First-principles data

Calculations on In4Ga4P5As3 in Cm (under uniaxial strain of -0.8% in the [010] direction) with PBE yield a calculated direct band gap of 0.265 eV.

Calculations on Sn5S2Se3 in R-3m (under uniaxial strain of -3% in the [100] direction) with CHGNet 0.3.0 (machine-learned potential) yield a mean atomic volume of 26.6 Å³/atom.

With PET-OMat-S (machine-learned potential), we obtain for Sc2InGaN4 in P21/m (biaxially strained by -1.6% in the (001) plane) a mean atomic volume of 11.2 Å³/atom.

With PBE, we obtain for Ba3HfTi2O9 in Pmm2 a distance from barium to the furthest atom in its first coordination sphere of 3.029 Å.

With PBEsol, we obtain for nickel monosilicide in F-43m a ρ of 4.383 g/cm^3, an average nearest-neighbor distance of 2.202 Å, a length of lattice vector a of 5.085 Å and a min. NN distance for Ni of 2.202 Å. In experiments on NiSi (Pnma), the density is 5.927 g/cm³ (X-ray).

Calculations on Ta2O5 in Cmmm (+3% uniaxial strain along [001]) with MACE-MPA-0 (machine-learned potential) yield a mean atomic volume of 14.5 Å³/atom. When unstrained Ta2O5 (Pmmm) is measured, the volume is 12.73 Å³/atom (diffraction).

With PBE+U, we obtain for PrFe4Co3O12 in Im-3 (remark: 4f levels left out) a calculated E_g sampled on the k-grid (possibly larger than the full-zone gap, set to 0 when less than 0.1 eV) of 0.43 eV.

With HSE06@PBE, we obtain for a sheet of Bi3SbTe6 (+0.5% uniaxial strain along a shortest lattice vector) a calculated bandgap energy of 1.24 eV.

With PBEsol, we obtain for MgV2O4 in I41/amd (biaxially strained by -0.5% in the (001) plane) a length of lattice vector a of 5.818 Å, a c-axis length of 8.488 Å, a ρ of 4.396 g/cm^3, an average nearest-neighbor distance of 1.953 Å, a minimum first-shell distance around V of 1.992 Å and a distance from vanadium to the furthest atom in its first coordination sphere of 2.026 Å. As measured, unstrained MgV2O4 (magnesiocoulsonite, Fd-3m) has a density of 4.31 g/cm³.

Calculations on FeAs in Fm-3m with PBE (remark: not the ground state) yield an electronic density of states near the Fermi level (within about 0.2 eV) of 1.513 states/eV per atom, a mean carrier speed at the Fermi energy of 2.925 10⁵ m/s, a spin polarization P close to the Fermi level of -63.34 % and a largest atomic spin magnetic moment of 2.123 Bohr magnetons. Experimentally, FeAs (MnP type, Pnma) has an ordered moment of 0.51 μB (for Fe, double helix).

Calculations on Li3CrS4 in P-43m with BLYP yield a formation energy of -1.14 eV per atom.

With r²SCAN, we obtain for zinc-blende cadmium selenide (under uniaxial strain of +3% in the [001] direction) an energy relative to the unstrained structure of 2.008 meV/atom and a σ (uniaxial, tension positive) of 0.812 GPa.

With PBEsol, we obtain for KRbMn2F6 in Fm-3m (biaxially strained by +2.25% in the (001) plane) a net spin moment of 0.00 μB per atom.

Calculations on W2SSe3 in C2/m (+1% biaxial strain in the (100) plane) with MACE-MPA-0+D3(BJ) (machine-learned potential) yield an energy relative to the unstrained structure of 3.004 meV/atom and a mean in-plane normal stress in the tension-positive convention of 2.388 GPa.

Calculations on LiAg3Cl2Br2 in P4mm (under uniaxial strain of +2% in the [100] direction, other dimensions fixed) with PBE yield a calculated bandgap energy of 0.90 eV.

With r²SCAN, we obtain for CaGa2As2 in R-3m (under uniaxial strain of +2% in the [11-20] direction) a lowest zone-center optical phonon frequency (negative if imaginary) of 74.79 cm⁻¹.

With GFN1-xTB (tight binding), we obtain for SnGe in R3m (biaxially strained by -1.6% in the (0001) plane) an energy relative to the unstrained structure of 4.125 meV/atom and a mean in-plane normal stress in the tension-positive convention of -1.483 GPa.

With LAK, we obtain for TaTi3Si4 in Pmmm (biaxially strained by +4.5% in the (001) plane, cell otherwise fixed) an electronic density of states near the Fermi level (within about 0.2 eV) of 0.570 states/eV per atom.

With PBE, we obtain for SmNi2Sb2 in P4/nmm (remark: 4f levels left out) a calculated E_g sampled on the k-grid (possibly larger than the full-zone gap, set to 0 when less than 0.1 eV) of 0.00 eV.

Calculations on Ge2Ga2Te5 in R3m with LDA yield a formation energy of -0.18 eV per atom.

Calculations on ZnSiN2 in P3m1 with PBE yield a hole conductivity effective mass (directional harmonic mean) of 0.584 m_0, an arithmetic mean of the Voigt and Reuss shear moduli of 91.12 GPa, a VRH Young's modulus of 231.1 GPa, a single-crystal elastic constant C11 of 298.7 GPa and a single-crystal elastic constant C12 of 112.7 GPa.

With GW (G₀W₀@PBE), we obtain for LuYO3 in P3m1 (biaxially strained by +2% in the (0001) plane, cell otherwise fixed) (remark: doubtful: the result may have an error that comes from the set-up or the analysis) a calculated bandgap energy of 4.65 eV.

Calculations on SbScSe2Te in R3m with PET-OMAD-S+D3(BJ) (machine-learned potential) yield a mean atomic volume of 24.6 Å³/atom.

With PBE, we obtain for BaSc2HfO6 in R32 a formation energy of -3.21 eV per atom.